| Compound | Symmetry | Case | Theory | Remark | Result | experiment |
|---|---|---|---|---|---|---|
| Ge2Sb2Te5 | Cm | - | DFT (r2SCAN) | - | formation enthalpy -0.05 eV per atom | Ge2Sb2Te5 (layered tetradymite-like, P-3m1): formation enthalpy = -96.16 kJ/mol (298 K, silver-saturated, extrapolated from 455-505 K, EMF of galvanic cells) |
| ZnSeO3 | Pbca | - | DFT (PBEsol) | - | calculated smallest direct gap 4.056 eV | - |
| CaZn2Ge2 (calcium zinc germanide) | P4/nmm | - | LDA (VWN) | - | electronic density of states near the Fermi level (within about 0.2 eV) 0.198 states/eV per atom | - |
| clinoenstatite-type MgGeO3 | - | +1.5% [001] uniaxial strain | DFT (PBE) | - | electron band mass 0.35 m_e | - |
| CuCrS2 (copper chromium sulfide) | R3m | biaxially strained by -1% in the (0001) plane | DFT (PBEsol) | - | strain along the (0001) plane normal 0.726 % | - |
| HgZn5O6 | P3m1 | - | DFT (LDA) | doubtful: it includes the strain energy of another functional's geometry | formation enthalpy -1.57 eV per atom | - |
| Y2GeSiO7 | Cm | - | vdW-DF-cx | doubtful | m_h* (harmonic average over directions) 3.073 m_e | - |
| CaMg2As2 (calcium magnesium arsenide) | P-3m1 | - | DFT (r2SCAN) | - | B_0 55 GPa | - |
| B2NP | P3m1 | +1% [1-100] uniaxial strain | DFT (r2SCAN) | - | volume per atom 8.8 Å³ per atom | - |
| Sc6FeSb2 (scandium iron antimonide) | P-62m | biaxially strained by -1% in the (0001) plane | PET-OMAD-S (machine-learned potential) | - | volume per atom 20.9 Å³ per atom | unstrained Sc6FeSb2 (P-62m): volume = 21.81 Å³/atom (diffraction) |
| In2B3Sb5 | R3m | - | DFT (PBEsol) | - | formation enthalpy 0.40 eV per atom | - |
| cubic perovskite BaCrO3 | - | - | hybrid DFT (HSE06) | not the ground state | maximum local spin moment 2.254 μ_B | - |
| ordered Ta0.25Nb0.75C | C2/m | - | PW91 | - | electronic density of states near the Fermi level (within about 0.2 eV) 0.366 states/eV per atom | - |
| LuGa2AlO6 (lutetium gallium aluminum oxide) | R3 | - | WC | - | electron band mass 0.32 m_e | - |
| Sr2ScNbO6 (strontium scandium niobium oxide) | I4/m | +3% [100] uniaxial strain | WC | doubtful: the result may have an error that comes from the set-up or the analysis | electron band mass 0.73 m_e | - |
| Ba2TiSnO6 (barium titanium tin oxide) | P4/mmm | biaxially strained by +0.75% in the (001) plane | DFT (PBE) | - | strain energy E_s 1.304 meV per atom; direction-averaged in-plane stress σ_ip (positive for tension) 2.111 GPa | - |
| TiO2 (titanium oxide) | Pca2_1 | using the ZrO2 cell parameters | hybrid DFT (HSE06) | - | calculated VBM–CBM gap 3.58 eV | TiO2 (TiO2(B)): band gap = 3.0 eV (n-type) |
| In2GaAlO6 (indium gallium aluminum oxide) | R3 | - | PBE+D3(BJ) | doubtful | m_h* (harmonic average over directions) 1.979 m_e | - |
| KHgSb (potassium mercury antimonide) | P6_3/mmc | - | DFT (LDA) | - | formation enthalpy -0.40 eV per atom | - |
| PtP2 (platinum phosphide) | Pa-3 | using the PtAs2 cell parameters | DFT (PBE) | - | ν_H 0.066; aggregate compressional wave velocity V_P 4.812 km s⁻¹; aggregate shear-wave velocity V_S 3.280 km s⁻¹; θ_D from elastic constants 400.9 K | - |
| Fe2Co2Pd | I4mm | - | rSCAN | - | calculated VBM–CBM gap 0.00 eV | - |
| Pt2Ni3Cu5 | C2/m | +3% uniaxial strain along [100] | DFT (PBE) | - | calculated VBM–CBM gap 0.00 eV | - |
| LuAg2 intermetallic | I4/mmm | - | DFT (PBE) | - | electronic density of states near the Fermi level (within about 0.2 eV) 0.378 states/eV per atom; average Fermi velocity 6.375 10⁵ m/s | - |
| Fe2Ni3 | R-3m | - | DFT (PBEsol) | doubtful | electronic density of states near the Fermi level (within about 0.2 eV) 1.207 states/eV per atom; near-E_F spin polarization -48.15 % | - |
| NbMnCoAl | F-43m | -1.5% biaxial strain in the (001) plane | DFT (LDA) | - | volume per atom 12.2 Å³ per atom | - |
| VPt2Si3 (vanadium platinum silicide) | Pmc2_1 | - | PET-OMat-S (machine-learned potential) | - | lowest zone-centre optic mode frequency (negative when imaginary) 54.71 cm^-1 | - |
| Ca2NiIn2O6 | I4/mmm | - | DFT (r2SCAN) | - | total magnetic moment per atom 0.12 μB per atom | - |
| ScBiO3 | R3c | - | DFT (LDA) | - | calculated VBM–CBM gap 3.00 eV | - |
| MoAl5 intermetallic | P6_322 | +1% [0001] uniaxial strain | EAM (force field) | - | strain energy E_s 0.393 meV per atom; axial stress under uniaxial loading (tensile positive) 0.725 GPa | - |
| Al3PAsSb | Imm2 | - | WC | - | m_h* (harmonic average over directions) 0.236 m_e | - |
| AlB3N4 | P3m1 | +2% (11-20) biaxial strain, out-of-plane dimension fixed | hybrid DFT (HSE06) | - | calculated smallest direct gap 6.043 eV | - |
| KNbCl6 (potassium niobium chloride) | I-4m2 | - | revPBE | - | calculated VBM–CBM gap 2.10 eV | - |